First-principles data

| Crystal | Space group | Case | Method | Remark | Result | experiment |
|---|---|---|---|---|---|---|
| TaNbO5 (tantalum niobium oxide) | No. 26 | neutral oxygen monovacancy (V_{O}) (next to 1 Nb and 1 Ta), 28-atom cell, from the pure elements | GGA-PBE | doubtful: it includes the strain energy of another functional's geometry | formation energy 5.43 eV | - |
| ordered Hf0.5Zr0.5O2 | No. 12 | - | GGA-PBE | - | mean distance from Zr to its 6 nearest neighbours 2.111 Å | - |
| ordered Mg0.25Zn0.75S | No. 156 | neutral copper interstitial (Cu_{i}), 32-atom cell, from the pure elements | GGA-PBEsol | doubtful: it includes the strain energy of another functional's geometry | formation energy 2.58 eV | - |
| galena (PbS) | No. 225 | - | PET-MAD-S 1.6 (machine-learned potential) | - | volume 26.8 Å³/atom | volume 25.91 Å³/atom (150 K, diffraction) |
| Ge2 S5 Sb1 Sc1 | No. 156 | sheet, 1 layer | LDA | doubtful | calculated band gap 0.85 eV | - |
| PtPdTe4 (platinum palladium telluride) | No. 12 | (010) slab, 8.1 Å film | PET-MAD-S 1.6 (machine-learned potential) | - | surface energy 0.72 J/m2 | - |
| BaSrCuO3 (barium strontium copper oxide) | No. 59 | (100) slab, 7.4 Å film | r²SCAN | doubtful | work function 2.39 eV | - |
| TaW2Mo2C5 (tantalum tungsten molybdenum carbide) | No. 156 | niobium dopant on a tungsten site (Nb_{W}) (site 1 of 2), 1 in 8 | GGA-PBEsol | - | lattice constant a 2.922 Å; lattice constant c 14.16 Å; mean distance from the doped site to its 6 nearest neighbours 2.224 Å; change in volume per atom 0.441 % | - |